Calculated properties

indium aluminum oxide (InAlO3) (R32)
functional: r²SCAN
mean electron effective mass: 0.29 m_e

niobium zirconium titanium oxide (NbZrTiO6) (P3m1)
functional: WC
net magnetic moment: 0.11 μB/atom

Mn3Co3Sn2 (P4mm)
functional: r²SCAN
remark: not the ground state; doubtful: it includes the strain energy of another functional's geometry
formation energy: 0.08 eV/atom

PtAuCu2Zn4 (Pmmm)
functional: TPSS
remark: doubtful: it includes the strain energy of another functional's geometry
formation energy: -0.24 eV/atom

Cd3Bi2 intermetallic (Pn-3m)
functional: GGA-PBE
remark: doubtful: it includes the strain energy of another functional's geometry
formation energy: 0.19 eV/atom

TiNbMoSi6 (P2), +2.25% biaxial strain in the (001) plane, other dimensions held
functional: r²SCAN
density of states within about 0.2 eV of the Fermi level: 0.308 states/eV per atom
mean in-plane stress, positive in tension: 9.920 GPa

Al3PAsSb (P3m1), -1% uniaxial strain along [11-20]
functional: GGA-PBE
volume: 24.6 Å³/atom

SiGe2C (P-4m2), uniaxially strained by +1.5% along [100]
functional: GGA-PBEsol
lattice constant c: 5.138 Å
density: 4.654 g/cm³
mean distance to the nearest neighbour: 2.150 Å
shortest distance from Ge to its first shell of neighbours: 2.083 Å
longest distance from Ge to its first shell of neighbours: 2.336 Å
mean transverse strain: -0.357 %

copper silver oxide (CuAg7O4) (R-3m), (10-10)-plane biaxial strain: -1%
functional: GGA-PBE
remark: doubtful: the gap is so narrow that the bands may be crossed or inverted
computed smallest direct gap: 0.068 eV

hexagonal InGaO3 (P63/mmc)
functional: HSE06@PBE
computed band gap: 3.13 eV
experiment: InGaO3 (β-Ga2O3 type, C2/m): band gap = 3.3 eV (approximate)

iridium molybdenum oxide (IrMoO5) (Amm2), (001)-plane biaxial strain: -0.8%
functional: GGA-PBE
volume: 13.1 Å³/atom

sodium lanthanum zirconium oxide (NaLaZr2O6) (Cmmm)
functional: HSEsol
computed band gap: 4.03 eV

HfV (P-6m2), at 20 GPa
functional: GGA-PBEsol
volume: 15.6 Å³/atom

Pb2SeTe (R3m)
functional: GGA-PBEsol
density: 6.474 g/cm³
mean distance to the nearest neighbour: 2.933 Å
lattice constant a: 4.306 Å
lattice constant c: 29.76 Å
mean distance from the Pb site to its 4 nearest neighbours: 3.052 Å

SrTl intermetallic (Pm-3m)
functional: SevenNet-l3i5 (machine-learned potential)
volume: 34.8 Å³/atom
experiment: volume = 32.92 Å³/atom (diffraction)

L12 FeNi3 (Pm-3m)
functional: GGA-PBE
elastic Debye temperature: 492.7 K
experiment: FeNi3 (phase not stated): Debye temperature = 400 K (calorimetric, approximate value, specific heat)

GeSb4S4 (P-3m1)
functional: LDA
bulk modulus: 52 GPa

K6NiBi5 intermetallic (Pmmn)
functional: GGA-PBE
volume: 41.4 Å³/atom

tungsten platinum silicide (W3PtSi5) (Imm2), with the lattice vectors of W3GeSi5
functional: GGA-PBEsol
density of states within about 0.2 eV of the Fermi level: 0.570 states/eV per atom

MgZn4Se3Te2 (R3m), with the lattice vectors of MgCd4Se3Te2
functional: PBE+D4
remark: doubtful: the gap is so narrow that the bands may be inverted
hole mass (harmonic mean over directions): 0.209 m_e

manganese silver nitride (Mn3AgN) (P-4m2), (001)-plane biaxial strain: -1%
functional: GGA-PBEsol
density of states within about 0.4 eV of the Fermi level: 0.851 states/eV per atom
largest spin moment on one atom: 2.805 μB
energy relative to the unstrained cell: 2.271 meV/atom
mean in-plane stress, positive in tension: -3.095 GPa
experiment: unstrained Mn3AgN (Pm-3m): ordered moment = 3.1 μB (for Mn)

ZnAl2O4 spinel (Fd-3m)
functional: CHGNet 0.3.0 (machine-learned potential)
volume: 9.8 Å³/atom
experiment: volume = 9.46 Å³/atom (diffraction)

cesium vanadium molybdenum oxide (CsVMo2O8) (P-3m1), under an applied pressure of 2 GPa
functional: GGA-PBEsol
change in volume: -6.252 %

Li2TaNbS6 (R3)
functional: GGA-PBE
density: 4.093 g/cm³
mean distance to the nearest neighbour: 2.373 Å
lattice constant a: 6.315 Å
lattice constant c: 16.92 Å
mean distance from the S site to its 4 nearest neighbours: 2.532 Å